formula	space group	theory	mean atomic volume [A^3/atom]	experiment
Mn$_3$Nb$_2$O$_{10}$	P4$_2$/mnm, tetragonal	r2SCAN+U	10.8	-
CuSiO$_3$	Pmc2$_1$, orthorhombic	r2SCAN+U	11.4	CuSiO3 (R-3): volume 15.50 Å³/atom (diffraction)
MnCu$_2$	Pmma, orthorhombic	DFT-r2SCAN	12.4	-
In$_3$MoO$_6$	Ibca, orthorhombic	r2SCAN+U	13.0	-
NiBO$_2$	I$\bar{4}$2d, tetragonal	DFT-HSE06	7.9	-
SiSeF8	P-1	r2SCAN+rVV10	13.4	-
ScMo$_2$N$_3$	P$\bar{1}$, triclinic	DFT-r2SCAN	10.4	-
YGe$_3$N$_5$	P2$_1$, monoclinic	DFT-r2SCAN	12.6	-
NiPdCu	I4mm, tetragonal	DFT-r2SCAN	12.4	-
Ca$_5$VP$_4$	C2/m, monoclinic	DFT-r2SCAN	23.9	-
CdMoTe2	Cm	r2SCAN+rVV10	30.4	-
BiAsS$_3$	P1, triclinic	r2SCAN+rVV10	24.6	-
TaRh$_6$Sb	P4/mmm, tetragonal	DFT-r2SCAN	14.8	-
ordered AgIn$_{0.5}$Al$_{0.5}$O$_2$	Pbcn, orthorhombic	DFT-r2SCAN	12.7	-
Zn$_7$Al$_2$Sn$_2$GeTe$_8$	P$\bar{4}$m2, tetragonal	r2SCAN+rVV10	28.9	-
ZrAg$_4$As$_3$	P2$_1$/c, monoclinic	r2SCAN+rVV10	18.3	-
NiS	P4/nmm, tetragonal	r2SCAN+rVV10	16.2	NiS (R3m): volume 13.96 Å³/atom (diffraction)
CaTiVCoCu	Cmcm, orthorhombic	DFT-r2SCAN	19.5	-
AgSi3As5	C2221	r2SCAN+rVV10	21.8	-
Ge$_2$TeS$_6$	C2, monoclinic	r2SCAN+rVV10	26.8	-
SrRu$_2$O$_4$	Pnma, orthorhombic	DFT-r2SCAN	11.5	-
Ti$_2$MnGe	F$\bar{4}$3m, cubic	DFT-r2SCAN	14.9	-
LaMnSnO$_5$	P31m, trigonal	r2SCAN+U	13.0	-
ZnSc$_2$S$_4$	P4/mmm, tetragonal	DFT-r2SCAN	19.4	-